Calculated properties

double perovskite Mn2FeSbO6
functional: r2SCAN+U
site magnetic moment (max.): 4.20 μB
magnetization: 0.00 T
energy gain of the FM state over the most stable alternative spin configuration: -39 meV per magnetic atom
measured: Mn2FeSbO6 (ilmenite-type, Fe/Sb disordered, R-3): saturation moment per atom = 0.435 μB (ceramic, 10 K, SQUID magnetometry)

Ba2HfO4 (space group I4/mmm)
functional: r2SCAN for the defects, against the other code's G0W0 band edges
p-type pinning level above the G0W0 valence band edge: 1.18 eV
n-type doping limit below the G0W0 CBM: -0.21 eV